Compound & Symmetry & System & Functional & V/N [Å³ per atom] & lab value \\
\hline
β-trisilicon tetranitride & P63/m, #176 & +2% (0001) biaxial strain & PBE & 11.0 & unstrained Si3N4 (P63/m): volume = 10.40 Å³/atom (295 K, diffraction) \\
GaBP2 & P-4m2, #115 & - & PBE & 15.9 & - \\
alpha-germanium(IV) nitride & - & - & PBEsol & 12.4 & - \\
full-Heusler MnRu2Si & - & -1.5% (001) biaxial strain & PET-OMat-S (machine-learned potential) & 12.7 & - \\
TaNb4N5 & P-6m2, #187 & -2.4% (11-20) biaxial strain & r2SCAN & 10.5 & - \\
MnV2O6 & C2/m & at 16 GPa & MACE-MPA-0 (machine-learned potential) & 10.4 & - \\
CuAu-ordered AlGaN2 & P-4m2 & - & MACE-MPA-0 (machine-learned potential) & 11.2 & - \\
rock-salt ytterbium(II) selenide & Fm-3m, #225 & - & PBE+D3(BJ)-ATM & 24.0 & volume = 26.09 Å³/atom (diffraction) \\
orthorhombic antimony(III) selenide & Pnma, #62 & -1.5% (100) biaxial strain & r2SCAN+D3(BJ) & 27.2 & unstrained Sb2Se3 (Pnma): volume = 26.92 Å³/atom (diffraction) \\
copper & Fm-3m, #225 & - & PBE & 11.8 & volume = 11.81 Å³/atom (diffraction) \\
IrPd3Si4 & Pm, #6 & -1.5% strain applied along the [001] axis & PBE & 14.8 & - \\
Ga6PSb5 & Cm, #8 & - & r2SCAN & 27.3 & - \\
LuYOsMg & F-43m, #216 & - & PBEsol & 20.6 & - \\
Si3GeSn2 & Cm, #8 & - & MACE-MPA-0 (machine-learned potential) & 25.4 & - \\
La2LuAl3S9 & Cmmm, #65 & pressurized to 6 GPa & PBE & 19.1 & - \\
niccolite (nickel monoarsenide) & - & pressurized to 5 GPa & PBEsol & 13.6 & NiAs (P63/mmc) at ambient pressure: volume = 14.07 Å³/atom (diffraction) \\
NbTaAl6 & P4/mmm, #123 & pressurized to 16 GPa & SevenNet-0 (machine-learned potential) & 14.6 & - \\
BaNi2PAs & P4mm, #99 & +1.6% strain applied along the [110] axis & MACE-MPA-0 (machine-learned potential) & 19.5 & - \\
half-Heusler MgCuBi & F-43m, #216 & - & PBE & 22.6 & - \\
Al & Fm-3m & - & PBEsol & 16.1 & volume = 16.60 Å³/atom (diffraction) \\
Ru2CoAl3 & Pmmm, #47 & - & LDA & 12.4 & - \\
Li2MgMnPd4 & R-3m & - & SCAN & 14.0 & - \\
W2MoSi6 & C222, #21 & -1% strain applied along the [001] axis & PBE & 13.5 & - \\
Ni4GeSi & P-6m2, #187 & pressurized to 7.5 GPa & PBEsol & 10.7 & - \\
LaSc2S4Br & P4/mmm, #123 & - & PBE & 29.7 & - \\
Rb2AgMnF6 & Fm-3m & -0.8% uniaxial strain along [111] & PBEsol & 15.7 & - \\
PtPdNi2Ge4 & Pm & - & r2SCAN & 14.9 & - \\
Mg2GeSiN4 & Pc, #7 & - & PET-OMAD-S (machine-learned potential) & 11.2 & - \\
SnGe3 & P-4m2, #115 & - & PBEsol & 25.7 & - \\
Sn2S3Se & Cm, #8 & pressurized to 1.5 GPa & r2SCAN+D3(BJ) & 22.8 & - \\
tin(II) sulfide & Pnma, #62 & +2% strain applied along the [001] axis & SevenNet-l3i5 (machine-learned potential) & 25.6 & unstrained SnS (Pnma): volume = 24.54 Å³/atom (diffraction) \\
Ga4PAs3 & Amm2, #38 & +2.4% strain applied along the [100] axis & GFN1-xTB (tight binding) & 23.9 & - \\